the (100) ordered Ga0.2Al0.8As surface (space group Imm2, orthorhombic) (8.0 Å film) was studied in rSCAN, where its ionization potential (IP) equals 5.62 eV.
Within GGA-PBE, the (110) surface of vacancy-ordered double perovskite Cs2PtBr6 (space group Fm-3m) (15.6 Å film) is found to have an ionization potential (IP) of 6.35 eV.
The (110) surface of ScGaAlN3 (space group I4mm) (4.3 Å film) was studied in GGA-PBEsol, where its ionization potential (IP) equals 4.16 eV.
A sheet of SnPtS4 (space group P2/m) (3 layers) was studied in LDA, where its ionization potential (IP) equals 6.18 eV.
As measured, NaCl (Fm-3m) has an ionisation energy of 8.54 eV (photoelectric threshold). the (110) NaCl surface (4.0 Å film) was studied in GGA-PBE, where its ionization potential (IP) equals 6.59 eV.
Within GGA-PBEsol, the (10-10) hexagonal BaCl2 surface (13.9 Å film) is found to have an ionization potential (IP) of 6.86 eV.
Within HSE06@PBE, the (010) surface of YTlBr4 (space group Cmmm) (10.5 Å film) is found to have an ionization potential (IP) of 7.26 eV.
Experimentally, GeSe (orthorhombic (GeS-type, Pnma)) has an ionisation energy of 5.47 eV (photoemission). A sheet of α-GeSe (2 layers) was studied in HSE06@PBE, where its ionization potential (IP) equals 4.80 eV.
In experiments on SnO2 (P42/mnm), the ionisation energy is 7.9 eV. The (001) surface of rutile SnO2 (space group P42/mnm) (6.4 Å film) was studied in vdW-DF-cx, where its ionization potential (IP) equals 7.03 eV.
the (110) chalcopyrite CuTlSe2 surface (8.3 Å film) was studied in PBE+D3(BJ), where its ionization potential (IP) equals 4.88 eV.
the (11-20) ordered InP0.5Sb0.5 surface (space group P3m1, trigonal) (4.4 Å film) was studied in GGA-PBE, where its ionization potential (IP) equals 5.23 eV.
Experimentally, the (110) surface of AlSb (F-43m) has an ionisation energy of 5.22 eV ((110) face). the (110) AlSb surface (6.5 Å film) was studied in HSE, where its ionization potential (IP) equals 5.26 eV.
A sheet of α-MgCl2 (2 layers) was studied in PBE+D3(BJ), where its ionization potential (IP) equals 8.20 eV.
The (010) surface of Sb4S3Te3 (space group C2/m) (4.1 Å film) was studied in GGA-PBE, where its ionization potential (IP) equals 5.22 eV.
Within HSE06@PBE, a sheet of Sb2SeTe2 (space group R3m, rhombohedral) (1 layer) (remark: doubtful) is found to have an ionization potential (IP) of 5.52 eV.
A sheet of ZrSSe (space group P3m1, trigonal) (4 layers) was studied in LDA (remark: doubtful), where its ionization potential (IP) equals 5.82 eV.
Within BLYP, the (11-20) α-GeTe surface (8.3 Å film) is found to have an ionization potential (IP) of 4.34 eV.
Within r2SCAN+D3(BJ), a sheet of Bi2Sb2SeTe5 (space group C2/m, monoclinic) (2 layers) is found to have an ionization potential (IP) of 5.11 eV.
the (010) TiSiO4 surface (space group Cmmm, orthorhombic) (15.7 Å film) was studied in PBEsol+U, where its ionization potential (IP) equals 7.41 eV.
The (11-20) surface of InGaN2 (space group P3m1) (5.0 Å film) was studied in PBE+D4, where its ionization potential (IP) equals 5.25 eV.
A sheet of Mo2Te3S (space group Cm) (3 layers) was studied in r2SCAN+rVV10 (remark: doubtful), where its ionization potential (IP) equals 4.05 eV.
Experimentally, MgO (Fm-3m) has an ionisation energy of 6.7 eV (MIES). the (001) MgO surface (8.5 Å film) was studied in LDA, where its ionization potential (IP) equals 5.52 eV.
Within PBE+D3, the (11-20) surface of InGaZnO4 (space group R3m) (8.4 Å film) is found to have an ionization potential (IP) of 6.07 eV.
Within LAK, a sheet of Bi4Sb2Te9 is found to have an ionization potential (IP) of 5.10 eV.
Within GGA-PBEsol, a sheet of Ge4H (with Br for the outermost H) is found to have an ionization potential (IP) of 5.42 eV.
the (100) KCu3S2 surface (space group C2/m, monoclinic) (19.8 Å film) was studied in GGA-PBEsol, where its ionization potential (IP) equals 3.46 eV.
A sheet of WMoS2Te2 (space group Cm, monoclinic) (2 layers) was studied in PBE+D3(BJ) (remark: doubtful), where its ionization potential (IP) equals 3.29 eV.
Within WC, the (11-20) wurtzite AlP surface (space group P63mc, hexagonal) (9.7 Å film) is found to have an ionization potential (IP) of 5.80 eV.
Within GGA-PBE, a (100) film of ZrO2 (about 8 Å thick) is found to have an ionization potential (IP) of 7.48 eV.
Within GGA-PBE, the (11-20) In2GaAlP4 surface (space group P3m1, trigonal) (6.1 Å film) is found to have an ionization potential (IP) of 5.58 eV.
Within r2SCAN+rVV10, a sheet of BiInSb2Te6 (space group Cm, monoclinic) (1 layer) (remark: doubtful) is found to have an ionization potential (IP) of 5.10 eV.
Within GGA-PBEsol, a sheet of Bi2InSbTe6 (remark: doubtful) is found to have an ionization potential (IP) of 5.31 eV.